Simulation summary

- Cl2HgSb2Se2 [C2/m]: PBEsol electron effective mass m* 0.15 m_e
- BiOTe [I4/mmm]: r2SCAN+D4 cell volume per atom 23.5 A^3/atom
- Sc3PtGa2Al3 [P-62m]: PBEsol density of states N(E) averaged over approximately E_F ± 0.2 eV 0.264 states/eV per atom, modulus of rigidity (Hill average) 78.96 GPa, E_VRH 191.1 GPa, single-crystal elastic constant C11 197.9 GPa, single-crystal elastic constant C12 52.19 GPa, single-crystal elastic constant C13 72.20 GPa
- AgAlO2 [P63/mmc], +1.5% biaxial strain in the (11-20) plane: PBEsol (remark: without LO-TO splitting) ω_max(Γ) 761 1/cm; vs expt.: unstrained AgAlO2 (3-layer polytype, R-3m): highest zone-centre phonon 711 cm⁻¹ (powder, Raman)